Formula & Space group & System & Method & Remark & Result & expt. \\
\hline
γ-molybdenum monocarbide & No. 187 & (0001)-plane biaxial strain: +1.5%, cell clamped out of plane & HSE06 & - & mean density of states in a window of roughly ±0.2 eV centred on E$_F$ 0.165 states/eV per atom; average band velocity magnitude at E$_F$ 6.096 10⁵ m/s & - \\
Ti$_4$NiRh & No. 123 & (001) plane strained biaxially by -2% & WC & - & theoretical electronic band gap 0.00 eV & - \\
ordered Mg$_{0.5}$Zn$_{0.5}$GeO$_2$ & No. 25 & - & r²SCAN+rVV10 & - & theoretical smallest valence-to-conduction band gap at the same k-point 0.181 eV & - \\
orthorhombic lanthanum tantalate & - & - & r2SCAN & - & theoretical smallest valence-to-conduction band gap at the same k-point 3.938 eV & - \\
Ti$_2$Cu$_3$ & No. 139 & strained +2.25% in shear between [001] and [100] & HSE06 & - & net magnetization 0.31 μB/atom & - \\
LuFeC$_2$ & No. 129 & - & PBEsol & - & transverse sound velocity v$_t$ of the polycrystalline aggregate 3.192 km s⁻¹; Debye characteristic temperature from elastic data 483.4 K & - \\
SrLaCuS$_3$ & No. 63 & [010] axis strained uniaxially by -1.6% & PET-OMAD-S (machine-learned potential) & - & V/N 22.8 Å³ per atom & - \\
Ba$_3$MoS$_6$ & No. 12 & - & PET-MAD-S 1.6 (machine-learned potential) & without LO-TO splitting & highest optical phonon frequency at Γ 404 cm^-1 & - \\
ordered In$_{0.2}$Al$_{0.8}$P$_{0.8}$Sb$_{0.2}$ & No. 160 & (0001)-plane biaxial strain: +3%, cell clamped out of plane & PBEsol & - & harmonic mean of the directional hole effective masses 0.262 m0; ΔE vs. the undeformed cell 21.36 meV/atom; half-trace of the in-plane stress tensor (compression negative) 4.670 GPa & - \\
Co$_4$PtRh$_3$ & No. 160 & pressurized to 10 GPa & PBEsol & - & net magnetization 0.92 μB/atom & - \\
Fe$_2$PtNi$_9$ & No. 65 & [001] axis strained uniaxially by -1.5% & PBEsol & - & theoretical electronic band gap 0.00 eV & - \\
CaNb2O6 & P4/mmm & - & r2SCAN & - & theoretical electronic band gap 1.86 eV & - \\
MnRuRhGa & No. 160 & - & HSE06 & doubtful: it includes the strain energy of another functional's geometry & E$_f$ -0.57 eV per atom & - \\
Sc$_5$Co & No. 12 & (001) plane strained biaxially by -0.5% & r2SCAN & - & V/N 21.5 Å³ per atom & - \\
Zr$_3$NbGa$_2$C$_2$ & No. 156 & - & MACE-MPA-0 (machine-learned potential) & - & V/N 16.4 Å³ per atom & - \\
Ti$_2$RuRh$_5$ & No. 139 & - & PBEsol & - & mean density of states in a window of roughly ±0.2 eV centred on E$_F$ 1.013 states/eV per atom & - \\
ordered Hg$_{0.8}$Zn$_{0.2}$Se$_{0.2}$Te$_{0.8}$ & No. 119 & - & r²SCANh & - & theoretical smallest valence-to-conduction band gap at the same k-point 0.195 eV & - \\
KNa2Ag3O6 & C2/m & - & HSE06 & - & theoretical smallest valence-to-conduction band gap at the same k-point 2.213 eV & - \\
ordered Sn$_{1.5}$Si$_{1.5}$N$_4$ & No. 6 & - & r2SCAN & - & optical transition energy (median) 8.342 eV & - \\
Ba5Zn6 & P-6m2 & - & r2SCAN & - & V/N 31.0 Å³ per atom & - \\
lithium hexafluoromolybdate(IV) & No. 149 & (0001) plane strained biaxially by -1.5% & WC & - & V/N 11.0 Å³ per atom & unstrained Li2MoF6 (P42/mnm): volume = 11.21 Å³/atom (diffraction) \\
ZrMoSi & No. 189 & - & LDA & doubtful: it includes the strain energy of another functional's geometry & structural energy difference relative to the Pnma form 83.78 meV/atom & - \\
C$_{26}$H$_8$Br$_2$F$_{14}$N$_2$O$_4$ & No. 2 & pressurized to 1 GPa & rVV10 & - & V/N 10.6 Å³ per atom & C26H8Br2F14N2O4 (P-1) at ambient pressure: volume = 11.57 Å³/atom (100 K, diffraction) \\
ordered CdS$_{0.8}$Se$_{0.2}$ & No. 160 & - & Stillinger-Weber (force field) & - & V/N 25.4 Å³ per atom & - \\
CdSr$_2$IrO$_5$ & No. 71 & - & vdW-DF2 & - & mean density of states in a window of roughly ±0.2 eV centred on E$_F$ 0.464 states/eV per atom & - \\
SrCaIr$_3$Rh & No. 160 & - & PBEsol & - & V/N 18.0 Å³ per atom & - \\
SrHfTeO$_6$ & No. 149 & cell parameters taken from SrPtTeO$_6$ & r²SCAN0 & - & theoretical electronic band gap 6.45 eV & - \\
Ag$_3$NbSeTe$_3$ & No. 46 & - & HSE06 & - & ρ$_{calc}$ 5.492 g/cm³; mean NN distance 2.623 Å; a 8.953 Å; b-axis lattice constant 9.231 Å; lattice parameter c 12.85 Å & - \\
Cs2MgBr2Cl2 & I4/mmm & - & r²SCAN+SOC & - & V/N 33.7 Å³ per atom & - \\
PbZn$_4$Te$_5$ & No. 166 & - & PET-OMAD-S (machine-learned potential) & - & V/N 24.5 Å³ per atom & - \\
LuB$_2$C$_2$ & No. 127 & - & PBEsol & - & theoretical electronic band gap 0.00 eV & LuB2C2 (phase not stated): band gap = 0 eV (a metal, no gap) \\
ordered PbMo$_{0.5}$W$_{0.5}$O$_4$ & No. 82 & - & HSE06 & - & E$_f$ -1.86 eV per atom & - \\